Simulation summary

According to DFT (PBE), RuFe2BC (Pnnm) has a lattice constant a of 7.227 Å, a lattice constant b of 9.125 Å and a lattice constant c of 2.804 Å.
According to DFT (PBEsol), GaAl4As5 (R3m) ((11-20) in-plane biaxial strain of +1%) has a lattice constant a of 4.040 Å, a lattice constant c of 49.65 Å, a density of 3.953 g/cm³, a mean distance to the nearest neighbour of 2.465 Å, a shortest distance from As to its first shell of neighbours of 2.463 Å and a longest distance from As to its first shell of neighbours of 2.479 Å.
According to DFT (PBE), HfTaC2 (R-3m) ((0001) in-plane biaxial strain of -1.5%) has a lattice constant a of 3.175 Å, a lattice constant c of 31.87 Å, a density of 13.73 g/cm³, a mean distance to the nearest neighbour of 2.251 Å, a shortest distance from Hf to its first shell of neighbours of 2.278 Å and a longest distance from Hf to its first shell of neighbours of 2.303 Å. Experimentally, unstrained Ta0.5Hf0.5C (alloy, rock salt, Fm-3m) has a density of 13.6 g/cm³ (X-ray diffraction).
At the DFT (PBEsol) level, PtPdSi2 (P2_1/m) shows a lattice constant a of 5.543 Å, a lattice constant b of 3.554 Å, a lattice constant c of 5.978 Å, a density of 10.09 g/cm³, a mean distance to the nearest neighbour of 2.424 Å and a β of the conventional cell of 90.12 °.
According to DFT (PBE), WAg (Pm-3m) (at 8 GPa) has a lattice constant a of 3.175 Å, a density of 15.13 g/cm³, a mean distance to the nearest neighbour of 2.750 Å, a shortest distance from W to its first shell of neighbours of 2.750 Å, a longest distance from W to its first shell of neighbours of 2.750 Å and a change in volume of -3.560 %.
At the DFT (PBEsol) level, Sc4InN5 (C2/m) shows a lattice constant a of 10.55 Å, a lattice constant b of 3.197 Å, a lattice constant c of 7.801 Å, a density of 5.278 g/cm³, a mean distance to the nearest neighbour of 2.212 Å and a β of the conventional cell of 119.3 °.
At the DFT (PBEsol) level, Li2La2Si2Ge (Cmc2_1) shows a lattice constant a of 4.475 Å, a lattice constant b of 18.70 Å, a lattice constant c of 6.882 Å, a density of 4.850 g/cm³ and a mean distance to the nearest neighbour of 2.706 Å.
At the DFT (PBE) level, AlB2-type yttrium diboride ((0001) in-plane biaxial strain of +2%) shows a lattice constant a of 3.362 Å, a lattice constant c of 3.822 Å, a density of 4.906 g/cm³, a mean distance to the nearest neighbour of 2.202 Å, a shortest distance from B to its first shell of neighbours of 1.941 Å and a longest distance from B to its first shell of neighbours of 1.941 Å. In experiments on unstrained YB2 (AlB2 type, P6/mmm), a = 3.298 Å and the density is 5.05 g/cm³ (calculated from the unit cell).
At the DFT (PBE) level, Ga3AlO6 (Cm) ((001) in-plane biaxial strain of +3%) shows a lattice constant a of 12.68 Å, a lattice constant b of 3.131 Å, a lattice constant c of 5.764 Å, a density of 4.980 g/cm³, a mean distance to the nearest neighbour of 1.895 Å and a shortest distance from O to its first shell of neighbours of 1.859 Å.
According to DFT (PBEsol), PtCo9Al2 (P-3m1) (pressurized to 2.5 GPa) has a lattice constant a of 3.964 Å, a lattice constant c of 9.802 Å, a density of 9.706 g/cm³, a mean distance to the nearest neighbour of 2.369 Å and a mean distance from the Pt site to its 14 nearest neighbours of 2.609 Å.
According to DFT (PBE), strontium hafnate (Cmcm) has a lattice constant a of 8.194 Å, a lattice constant b of 8.278 Å, a lattice constant c of 8.248 Å, a density of 7.458 g/cm³ and a mean distance to the nearest neighbour of 2.198 Å. Measurements on SrHfO3 (perovskite) find a density of 7.74 g/cm³ (from unit-cell volume).
According to DFT (PBEsol), HfVO4 (Cmmm) has a lattice constant a of 6.527 Å, a lattice constant b of 6.590 Å, a lattice constant c of 3.080 Å, a density of 7.356 g/cm³, a mean distance to the nearest neighbour of 1.951 Å and a shortest distance from O to its first shell of neighbours of 1.912 Å.
According to DFT (PBE), Ba2ZrTiO6 (P4mm) ((110) in-plane biaxial strain of +1.5%) has a lattice constant a of 4.164 Å, a lattice constant c of 8.368 Å, a density of 5.836 g/cm³, a mean distance to the nearest neighbour of 2.196 Å, a shortest distance from Zr to its first shell of neighbours of 2.062 Å and a longest distance from Zr to its first shell of neighbours of 2.322 Å.
According to DFT (PBEsol), Al5PAs4 (R3m) ((0001) in-plane biaxial strain of +0.5%) has a lattice constant a of 4.007 Å, a lattice constant c of 48.69 Å, a density of 3.425 g/cm³, a mean distance to the nearest neighbour of 2.436 Å, a shortest distance from As to its first shell of neighbours of 2.456 Å and a longest distance from As to its first shell of neighbours of 2.460 Å.
At the DFT (PBEsol) level, Sn2SiGeO8 (Cmmm) (pressurized to 4 GPa) shows a lattice constant a of 6.321 Å, a lattice constant b of 6.442 Å, a lattice constant c of 5.990 Å, a density of 6.346 g/cm³, a mean distance to the nearest neighbour of 1.853 Å and a shortest distance from Si to its first shell of neighbours of 1.774 Å.
According to DFT (PBE), Hg3Zn5Se8 (Pm) ((001) in-plane biaxial strain of -1%) has a lattice constant a of 7.194 Å, a lattice constant b of 4.140 Å, a lattice constant c of 14.07 Å, a density of 6.273 g/cm³, a mean distance to the nearest neighbour of 2.520 Å and a shortest distance from Se to its first shell of neighbours of 2.465 Å.
At the DFT (PBEsol) level, wurtzite BeTe (P63mc) (+1.5% uniaxial strain along [11-20]) shows a lattice constant a of 3.955 Å, a lattice constant c of 6.516 Å, a density of 5.091 g/cm³, a mean distance to the nearest neighbour of 2.428 Å, a shortest distance from Te to its first shell of neighbours of 2.428 Å and a longest distance from Te to its first shell of neighbours of 2.441 Å. Experimentally, unstrained BeTe (zincblende, F-43m) has a density of 5.09 g/cm³ (calculated (X-ray) density).
According to DFT (PBEsol), ZrMnAu (C2/m) (-3% biaxial strain in the (010) plane) has a lattice constant a of 10.59 Å, a lattice constant b of 3.196 Å, a lattice constant c of 6.428 Å, a density of 11.16 g/cm³, a mean distance to the nearest neighbour of 2.706 Å and a shortest distance from Au to its first shell of neighbours of 2.699 Å.
At the DFT (PBEsol) level, RuFe2Pd (P4/mmm) (pressurized to 8 GPa) (remark: doubtful) shows a lattice constant a of 2.983 Å, a lattice constant c of 5.608 Å, a density of 10.62 g/cm³, a mean distance to the nearest neighbour of 2.521 Å, a shortest distance from Pd to its first shell of neighbours of 2.558 Å and a longest distance from Pd to its first shell of neighbours of 2.983 Å.
According to DFT (PBEsol), alpha-sodium metavanadate ((100) in-plane biaxial strain of +0.5%) has a lattice constant a of 10.62 Å, a lattice constant b of 9.590 Å, a lattice constant c of 5.928 Å, a density of 2.857 g/cm³, a mean distance to the nearest neighbour of 1.816 Å and a shortest distance from O to its first shell of neighbours of 1.642 Å. As measured, NaVO3 (C2/c) has a = 10.543, b = 9.458, c = 5.876 Å (powder XRD, on the paper's own axes). As measured, unstrained NaVO3 (α, monoclinic, C2/c) has a density of 2.91 g/cm³ (single crystal, calculated from measured cell, X-ray density).
At the PBE+D3(BJ) level, Sn4S7Se (P3m1) (+2.4% biaxial strain in the (0001) plane) shows a lattice constant a of 3.777 Å, a lattice constant c of 22.73 Å, a density of 4.600 g/cm³, a mean distance to the nearest neighbour of 2.622 Å, a shortest distance from Se to its first shell of neighbours of 2.708 Å and a longest distance from Se to its first shell of neighbours of 2.708 Å.
According to DFT (PBEsol), zirconium titanate (P-4m2) has a lattice constant a of 3.480 Å, a lattice constant c of 5.152 Å, a density of 5.405 g/cm³, a mean distance to the nearest neighbour of 1.983 Å, a shortest distance from Zr to its first shell of neighbours of 2.012 Å and a longest distance from Zr to its first shell of neighbours of 2.012 Å. Measurements on ZrTiO4 (orthorhombic, Pbcn) find a density of 5.15 g/cm³ (theoretical density from unit cell).
At the DFT (PBE) level, Mg3Hg2ZnTe6 (P3m1) shows a lattice constant a of 4.596 Å, a lattice constant c of 22.59 Å, a density of 5.243 g/cm³ and a mean distance to the nearest neighbour of 2.799 Å.
At the DFT (PBEsol) level, copper indium diselenide (R3m) (uniaxial strain ∥ [11-20]: -2%) shows a lattice constant a of 4.087 Å, a lattice constant c of 20.06 Å, a density of 5.863 g/cm³, a mean distance to the nearest neighbour of 2.443 Å, a shortest distance from Cu to its first shell of neighbours of 2.375 Å and a longest distance from Cu to its first shell of neighbours of 2.483 Å. Experimentally, unstrained CuInSe2 (I-42d) has a density of 5.75 g/cm³.
At the DFT-LDA level, WMo3N4 (P-3m1) shows a lattice constant a of 2.820 Å, a lattice constant c of 11.31 Å, a density of 11.25 g/cm³ and a mean distance to the nearest neighbour of 2.141 Å.
At the DFT (PBE) level, ZnCd (Pm-3m) (at 1 GPa) shows a lattice constant a of 3.374 Å, a density of 7.686 g/cm³ and a mean distance to the nearest neighbour of 2.922 Å.
According to DFT (PBEsol), barium disilicide (P6/mmm) (pressurized to 0.5 GPa) has a lattice constant a of 4.082 Å, a lattice constant c of 4.976 Å, a density of 4.475 g/cm³, a mean distance to the nearest neighbour of 2.713 Å, a shortest distance from Si to its first shell of neighbours of 2.357 Å and a longest distance from Si to its first shell of neighbours of 2.357 Å. In the lab, BaSi2 (P6/mmm) at ambient pressure shows a = 4.39, c = 4.83 Å (diffraction). In the lab, BaSi2 (orthorhombic BaSi2 type, Pnma) at ambient pressure shows a density of 3.68 g/cm³.
According to rev-vdW-DF2, GeBi2Sb2I2 (R-3m) ((0001) in-plane biaxial strain of -2.4%) has a lattice constant a of 4.269 Å, a lattice constant c of 43.36 Å, a density of 7.191 g/cm³, a mean distance to the nearest neighbour of 3.078 Å, a shortest distance from Ge to its first shell of neighbours of 2.956 Å and a longest distance from Ge to its first shell of neighbours of 2.956 Å.
At the DFT (PBE) level, PbSnO2 (R3m) ((0001) in-plane biaxial strain of +3%) shows a lattice constant a of 3.911 Å, a lattice constant c of 17.61 Å, a density of 7.642 g/cm³, a mean distance to the nearest neighbour of 2.234 Å, a shortest distance from Pb to its first shell of neighbours of 2.461 Å and a longest distance from Pb to its first shell of neighbours of 2.461 Å.
At the DFT (PBE) level, HfTi4N5 (R-3m) shows a lattice constant a of 3.057 Å, a lattice constant c of 37.23 Å, a density of 7.276 g/cm³, a mean distance to the nearest neighbour of 2.148 Å, a shortest distance from N to its first shell of neighbours of 2.134 Å and a longest distance from N to its first shell of neighbours of 2.219 Å.
At the PBE+D3(BJ) level, Al2SSe2 (P3m1) (pressurized to 3 GPa) shows a lattice constant a of 3.548 Å, a lattice constant c of 8.727 Å, a density of 4.257 g/cm³, a mean distance to the nearest neighbour of 2.426 Å and a mean distance from the Al site to its 6 nearest neighbours of 2.527 Å.
According to DFT (PBEsol), CrNbS2O10 (P4) has a lattice constant a of 6.435 Å, a lattice constant c of 3.818 Å, a density of 3.876 g/cm³ and a mean distance to the nearest neighbour of 1.583 Å.